DFT results

crystal	space group	case	theory	remark	result	experimental value
EuLa2Ga3	P4/mmm	-	DFT (r2SCAN)	-	K0 49 GPa	-
KO₄Se	P-1, No. 2	-	hybrid DFT (HSE06)	-	calculated electronic band gap 5.73 eV	-
Ba₂F₆Zn	P-3m1, No. 164	-0.75% uniaxial strain along [0001]	DFT (LDA)	-	mean atomic volume 13.4 Å³ per atom	-
BaBi₂Cu₂	P4/nmm, No. 129	-	DFT (r2SCAN)	without LO-TO splitting	highest Γ-point phonon frequency 149 1/cm	-
BeS₄Zn₃	P-43m, No. 215	-	PET-OMat-S+D3(BJ) (machine-learned potential)	-	mean phonon thermal conductivity κph at a temperature of 300 K 18.97 W m-1 K-1; isotopically pure lattice thermal conductivity κ_pure at 300 K, averaged over x, y and z 20.59 W m-1 K-1	-
AgScGeS4	I-4	-	DFT-PBEsol	-	ΔEf -0.77 eV per atom	-
AlO₄W	C2/m, No. 12	+1.5% shear strain between [100] and [010]	DFT-PBEsol	-	strain energy 1.012 meV atom⁻¹; shear component of the stress tensor 2.182 GPa	-
ordered InAs₀.₈Sb₀.₂	I-4m2, No. 119	+1.6% uniaxial strain along [001]	GFN1-xTB (tight binding)	-	mean atomic volume 29.5 Å³ per atom	-
Sr2Ir2AlSi	P4mm	-	hybrid DFT (HSE06)	-	K0 45 GPa	-
BaZnInGa2	Imm2	-	WC	-	near-Fermi-level density of states (DOS, window half-width ≈ 0.2 eV) 0.380 states/eV per atom	-
SSi₂	Cmcm, No. 63	at 2 GPa	rVV10	-	softest optical mode frequency at q = 0 (negative if unstable) 82.94 1/cm	-
ClHORb₂	P2₁/m, No. 11	-	optPBE-vdW	-	ΔEf -1.73 eV per atom	-
3C-silver	-	-0.75% biaxial strain in the (110) plane	DFT-PBEsol	-	mean atomic volume 16.5 Å³ per atom	unstrained Ag (Fm-3m): volume 17.05 Å³/atom (293 K, diffraction)
GeNa₂PbSe₄	Cm, No. 8	-	DFT (r2SCAN)	-	electron effective mass m* 0.37 m0	-
CCaP₂	R-3m, No. 166	-	DFT-PBEsol	doubtful	mean high-frequency relative permittivity 9.455; directionally averaged long-wavelength refractive index 3.075	-
CSe	Pnma, No. 62	at 1.5 GPa	rVV10	-	softest optical mode frequency at q = 0 (negative if unstable) -69.53 1/cm	-
HfPt₂Se₆	R-3, No. 148	-	r²SCAN+D3(BJ)	-	hole effective mass mh* harmonically averaged over directions 0.552 m0	-
Ca2P2O7	C2/m	-	AM05	-	ΔEf -2.79 eV per atom	Ca2P2O7 (SOL-A): formation enthalpy -797.5 kcal/mol (298 K)
Nb₅Ta₂Ti	I4/mmm, No. 139	-	mBEEF	-	calculated electronic band gap 0.00 eV	-
HfThCl8	I-4m2	+1.5% biaxial strain in the (110) plane	r²SCAN+D3(BJ)-ATM	without LO-TO splitting	highest Γ-point phonon frequency 350 1/cm	-
AlNY₃	Pm-3m, No. 221	-	DFT (r2SCAN)	without LO-TO splitting	highest Γ-point phonon frequency 426 1/cm	-
Ge₃PbSi₃Sn	Pm, No. 6	+0.8% biaxial strain in the (001) plane	PBEsol0	-	mean atomic volume 24.5 Å³ per atom	-
KN₂Ta	I-42d, No. 122	-	MN12-L	-	calculated electronic band gap 2.64 eV	KN2Ta (Pbca): band gap 2.5 eV (powder, diffuse reflectance)
2H-silicon carbide	P6₃mc, No. 186	+3% shear strain between [1-100] and [11-20]	DFT (r2SCAN)	-	average distance from each atom to its closest neighbor 1.873 Å; shortest Si–X distance (X in the first shell) 1.873 Å; longest Si–X distance (X = first-shell neighbor) 1.897 Å	-